Computed values

* TiCs2F4Cl2 [C2/m, no. 12], at p = 3 GPa: HISS computed energy band gap 5.51 eV
* ZrCr5Ga2 [P-4m2]: vdW-DF-cx electronic DOS in a window of about ±0.2 eV centered on the Fermi energy 0.914 states/eV per atom
* Na2KP [Fm-3m, no. 225]: r2SCAN (remark: without LO-TO splitting) top zone-centre optical mode 173 cm^-1
* Sn5Sr [P6/mmm, no. 191]: r2SCAN E_f -0.20 eV per atom
* GaCdSc2 [Fm-3m, no. 225], in the unit cell of Sc2ZnGa: HSE06 lowest zone-centre optic mode frequency (negative when imaginary) 151.3 cm^-1
* Ti3HfSi2C6 [P3m1, no. 156], biaxially strained by +1.5% in the (0001) plane, cell otherwise fixed: PET-OMat-S (machine-learned potential) strain energy 6.721 meV per atom, average in-plane normal stress (+ tensile, − compressive) 5.441 GPa
* YLuO4 [C2/m]: AM05 (remark: doubtful: it includes the strain energy of another functional's geometry) mixing energy relative to YO2 and LuO2 in the C2/m structure 1.137 meV per atom
* stannite CdCu2SiTe4, uniaxial [100] strain of -2%: HSE06 computed energy band gap 1.29 eV
* Ba2LuZrO6 [C2/m]: MACE-MPA-0 (machine-learned potential) (remark: without LO-TO splitting) top zone-centre optical mode 690 cm^-1
* EuSi2 [I4/mmm]: PBEsol volumetric mass density 5.150 g/cc, nearest-neighbor distance averaged over all atoms 2.448 angstrom, unit cell dimension a 4.108 angstrom, c lattice constant 7.954 angstrom, average distance from the Si site to its first coordination shell 2.245 angstrom; vs experimental value: EuSi2 (tetragonal, I41/amd): density = 5.5 g/cm³ (theoretical density)
* In2MnSc3 [P4/mmm, no. 123]: PBEsol electronic DOS in a window of about ±0.2 eV centered on the Fermi energy 0.813 states/eV per atom, spin polarisation of the electronic states near the Fermi level -36.32 %, G_Hill 42.56 GPa, VRH Young's modulus 109.4 GPa, c11 133.7 GPa, c12 62.00 GPa
* PtAg7 [Fm-3m, no. 225]: PET-OMAD-S (machine-learned potential) lowest zone-centre optic mode frequency (negative when imaginary) 85.14 cm^-1
* Cd3PCl3 [Pm, no. 6]: PBEsol lowest zone-centre optic mode frequency (negative when imaginary) 31.08 cm^-1
* Ir2Au [I4/mmm]: PBEsol electron-phonon resistivity at 300 K 13.3 μΩ-cm
* Sn2HfGeAs4 [Cm]: PBEsol lowest zone-centre optic mode frequency (negative when imaginary) -50.91 cm^-1
* CuAu-type copper indium disulfide: PET-MAD-S 1.6+D3(BJ) (machine-learned potential) bulk modulus K 74 GPa; vs experimental value: CuInS2 (I-42d): bulk modulus = 75 GPa